PBEsol gives BaNb2O6 (space group Pmma) a theoretical minimum direct energy gap of 2.468 eV. In experiments on BaNb2O6 (C2221), the band gap is 3.84 eV (powder, diffuse reflectance).
r²SCAN+D3(BJ) predicts that Sb₈Se₅STe₆ (space group Cm) (+3% [100] uniaxial strain) has a theoretical minimum direct energy gap of 0.586 eV.